Q: What does SevenNet-l3i5 (machine-learned potential) give for Ni2PtAg5 in Cmmm?
A: The average volume per atom is 15.9 Å^3/atom.

Q: What does HSE06 hybrid DFT give for CuAg5Sn2Sb2 in Pm?
A: The average volume per atom is 21.0 Å^3/atom.

Q: What does MS1 give for orthorhombic barium titanate?
A: The average volume per atom is 12.9 Å^3/atom.
As measured, it has a volume of 12.87 Å³/atom (diffraction).

Q: What does DFT (PBEsol) give for tetragonal In₂ZnSiN₄ in I-42m (remark: doubtful: it relaxed to a cell whose proportions differ from the given one's by over 8%)?
A: The average volume per atom is 12.7 Å^3/atom.